{"formula": "trigonal VNbCN", "sg": "P3m1, #156", "xc": "PBE", "heat of formation [eV atom⁻¹]": -0.6}
{"formula": "hexagonal HfRhGe", "sg": "P-62m, #189", "case": "(0001) plane strained biaxially by -3%", "xc": "r2SCAN", "cell volume per atom [Å^3/atom]": 16}
{"formula": "HfTiS4", "sg": "P2/m", "xc": "SevenNet-0+D3(BJ) (machine-learned potential)", "cell volume per atom [Å^3/atom]": 20}
{"formula": "monoclinic Li3CuV2O6", "sg": "C2/m, #12", "xc": "PBE+U", "a [angstrom]": 5.093, "b-axis lattice constant [angstrom]": 9.076, "unit-cell parameter c [angstrom]": 5.102, "conventional-cell β [°]": 105.6}
{"formula": "trigonal AuAsPF", "sg": "P3m1, #156", "xc": "PBE+D3(BJ)", "heat of formation [eV atom⁻¹]": -0.1}
{"formula": "triclinic CuMnO2", "sg": "P-1, #2", "case": "(001) in-plane biaxial strain of +4.5%, no out-of-plane cell relaxation", "xc": "PBEsol", "magnetic moment per atom [μ_B/atom]": 0.0}
{"formula": "monoclinic Ga2Al2P3As", "sg": "Pm, #6", "case": "(100) plane strained biaxially by +3.6%", "xc": "rSCAN", "effective mass of electrons [m_e]": 0.12}
{"formula": "delta-TiH2", "sg": "Fm-3m, #225", "xc": "LDA", "remark": "doubtful: the cell is unstable against strain in DFT", "C11 [GPa]": 135.7, "C12 [GPa]": 171.6, "C44 [GPa]": -13.82}
{"formula": "Na2TaSbO6", "sg": "R-3", "case": "at 9 GPa", "xc": "HSE06@PBE", "calculated direct gap Eg,dir [eV]": 5.156}
{"formula": "SnSiO4", "sg": "Pmn21", "case": "-2.4% biaxial strain in the (001) plane", "xc": "PBE", "a [angstrom]": 2.915, "b-axis lattice constant [angstrom]": 8.967, "unit-cell parameter c [angstrom]": 4.594, "density ρ [g/cm^3]": 5.829, "average nearest-neighbour interatomic distance [angstrom]": 1.868, "minimum distance from Si to its nearest neighbors [angstrom]": 1.784}
{"formula": "tetragonal PbAs2Nb2O9", "sg": "I4/mmm, #139", "xc": "PBE", "calculated bandgap [eV]": 1.3}
{"formula": "rhombohedral AgHTa2O6", "sg": "R3, #146", "xc": "PBE", "density ρ [g/cm^3]": 7.281, "average nearest-neighbour interatomic distance [angstrom]": 1.850, "a [angstrom]": 5.187, "unit-cell parameter c [angstrom]": 16.64, "average of the 3 shortest interatomic distances from the Ag site [angstrom]": 2.428}
{"formula": "Cd3HgSe3Te", "sg": "P3m1", "xc": "Stillinger-Weber (force field)", "compression modulus [GPa]": 49}
{"formula": "monoclinic YNbPtZn", "sg": "Pm, #6", "xc": "PBEsol", "calculated bandgap [eV]": 0.0}
{"formula": "trigonal InBNAs", "sg": "P3m1, #156", "xc": "PET-OMat-S (machine-learned potential)", "heat of formation [eV atom⁻¹]": -0.1}
{"formula": "hexagonal TaNbVN3", "sg": "P-6, #174", "case": "(11-20) in-plane biaxial strain of +3%, no out-of-plane cell relaxation", "xc": "PBEsol", "average nearest-neighbour interatomic distance [angstrom]": 2.063, "minimum distance from V to its nearest neighbors [angstrom]": 2.109, "distance from vanadium to the furthest atom in its first coordination sphere [angstrom]": 2.136}
{"formula": "tetragonal MnFe5Ni6", "sg": "P4/mmm, #123", "xc": "MEAM (force field)", "lowest ω_opt(Γ) (< 0 if imaginary) [cm^-1]": 44.64}
{"formula": "D019 Ti3Al", "xc": "PET-OMAD-S (machine-learned potential)", "cell volume per atom [Å^3/atom]": 16, "experiment": "volume 16.72 Å³/atom (300 K, diffraction)"}
{"formula": "hexagonal K3In3Bi2", "sg": "P-6m2, #187", "xc": "MACE-MPA-0 (machine-learned potential)", "cell volume per atom [Å^3/atom]": 38}
{"formula": "SnGeSi2O8", "sg": "P1", "case": "+1.2% biaxial strain in the (001) plane", "xc": "PW91", "calculated bandgap [eV]": 2.8}
{"formula": "trigonal RbAu3NI", "sg": "P3m1, #156", "xc": "PET-OMat-S (machine-learned potential)", "heat of formation [eV atom⁻¹]": 0.1}
{"formula": "cubic GeSe", "xc": "HSE06", "calculated direct gap Eg,dir [eV]": 0.178, "experiment": "GeSe (Pnma): smallest direct gap 1.15 eV (single crystal, room-temperature absorption)"}
{"formula": "cubic KAlZr2O6", "sg": "Fm-3m, #225", "xc": "r2SCAN", "density ρ [g/cm^3]": 4.082, "average nearest-neighbour interatomic distance [angstrom]": 2.232, "a [angstrom]": 8.246, "min. NN distance for Al [angstrom]": 2.915}
{"formula": "rhombohedral Zn3ScGaO6", "sg": "R3m, #160", "xc": "PBE", "density ρ [g/cm^3]": 5.006, "average nearest-neighbour interatomic distance [angstrom]": 2.000, "a [angstrom]": 3.317, "unit-cell parameter c [angstrom]": 42.49, "average of the 3 shortest interatomic distances from the Sc site [angstrom]": 1.915}